* C15 Cr2Nb in Fd-3m, Mn dopant on a Cr site (Mn_Cr), substituted fraction x = 1/16: LDA (remark: doubtful: it includes the strain energy of another functional's geometry) substitution energy -0.20 eV
* hexagonal La2SSe2 in P-6m2: PET-MAD-S 1.6 (machine-learned potential) elastic constant C44 8.19 GPa
* NiCuAl in I4mm, (100) surface, 7.3 Å film: PBEsol work function 4.47 eV
* GaAlN2 in Pmn21, (100) surface, 7.9 Å film: HSE06@PBE ionization energy 6.61 eV
* B19 CdMg, (110)-oriented surface, 8.2 Å thick film: LDA calculated band gap 0.00 eV
* orthorhombic In3PAsSb in Imm2: SevenNet-0 (machine-learned potential) (remark: without LO-TO splitting) highest zone-center phonon frequency 274 cm-1
* rhombohedral ZnCd4Te5 in R3m, (11-20)-oriented surface, 6.8 Å thick film: PBEsol ionization energy 5.26 eV
* dhcp Al, (0001)-oriented surface, 4.6 Å thick film: rSCAN calculated band gap 0.00 eV; vs measured: bulk Al (phase not stated): band gap = 0 eV (a metal, no gap)
* orthorhombic TiSi in Cmmm: WC (remark: doubtful: it includes the strain energy of another functional's geometry) formation energy -0.59 eV/atom; vs measured: TiSi (Pnma): formation enthalpy = -164.6 kJ/mol (298 K)
* monoclinic SiSn in Cm: HSEsol calculated band gap 0.34 eV
* orthorhombic TiZrHfN3 in Imm2, neutral missing Zr atom (V_Zr), 30-atom simulation cell: PBEsol density of states within about 0.4 eV of the Fermi level 0.311 states/eV per atom
* rhombohedral SnGe6Si3 in R3m, neutral O interstitial defect (O_i), 30 atoms per supercell, pure elements as reference: MACE-MPA-0 (machine-learned potential) formation energy -2.29 eV
* orthorhombic Cu2Pt in Immm, (001)-oriented surface, 11.9 Å thick film: r²SCAN (remark: doubtful: it includes the strain energy of another functional's geometry) surface energy 1.62 J/m2
* orthorhombic TiZrBa2O6 in Pmm2, vanadium dopant on a Ti site, substituted fraction x = 1/4: HSE06 (remark: doubtful) calculated widest gap near the Fermi level 2.923 eV; vs measured: undoped TiZrBa2O6 (alloy, Pm-3m): band gap = 3.3 eV (diffuse reflectance)
* cubic PtBaP in P213, K dopant on a Ba site (K_Ba), substituted fraction x = 1/8: PBE substitution energy 1.32 eV
* tetragonal BiSrBaCl in P4/mmm, neutral missing Bi atom (V_Bi), 32-atom simulation cell: PBEsol calculated gap between filled and empty levels 0.000 eV
* orthorhombic Si3GeSn2 in Imm2, (100)-oriented surface, hydrogen-terminated film, 6.1 Å thick: LDA calculated band gap 0.88 eV
* MoSi2C3 in P3m1, neutral Cu interstitial, 24-atom cell, from the pure elements: PBEsol (remark: doubtful: it includes the strain energy of another functional's geometry) formation energy 2.75 eV
* TiWAl6 in P4/mmm, V substituting for W, 1 in 4: MACE-MPA-0 (machine-learned potential) substitution energy -0.32 eV
* half-Heusler SnAuSc: PBEsol bulk modulus 102 GPa
* InAlAsBi in R3m, Si substituting for As, 1 in 7: r²SCAN substitution energy 1.57 eV
* SnHfNb2S8 in P3m1, neutral S vacancy (site 2 of 8), 48-atom cell: LDA density of states within about 0.4 eV of the Fermi level 0.430 states/eV per atom
* zinc-blende AlAs in F-43m, (110) surface, 8.1 Å film: r²SCAN+rVV10 electron affinity 4.22 eV; vs measured: AlAs (F-43m): electron affinity = 3.5 eV (approximate value)
* LaCo2Ge2 in I4/mmm, (100) surface, 8.0 Å film: r²SCAN density of states within about 0.2 eV of the Fermi level 0.619 states/eV per atom
* tetragonal BiZnCaF in P4/nmm: PBEsol calculated band gap 0.18 eV
* beta-Sn in I41/amd, (100) surface, 5.9 Å film: PBE surface energy 0.33 J/m2; vs measured: Sn (I41/amd): mean surface energy = 0.68 J/m² (solid at melting point)
* InNb2C MAX phase, neutral C-on-In antisite defect (C_In), 32 atoms per supercell, pure elements as reference: r²SCAN (remark: doubtful: it includes the strain energy of another functional's geometry) formation energy 3.20 eV
* RuIrGaAl in P4mm, (110) surface, 4.2 Å film: PBEsol work function 4.80 eV
* hexagonal AlIn2ScO6 in P-6m2: HSE03 calculated widest gap near the Fermi level 3.620 eV, calculated gap between filled and empty levels 3.620 eV
* monoclinic GaIn4As2Sb3 in Cm, (010)-oriented surface, 4.4 Å thick film: PBEsol surface energy 0.39 J/m2
* hexagonal Al2CuSiN4 in P-6m2: PBE density of states within about 0.2 eV of the Fermi level 0.182 states/eV per atom
* chalcopyrite LiInTe2 in I-42d, (110) surface, 9.2 Å film: HSE06 electron affinity 3.71 eV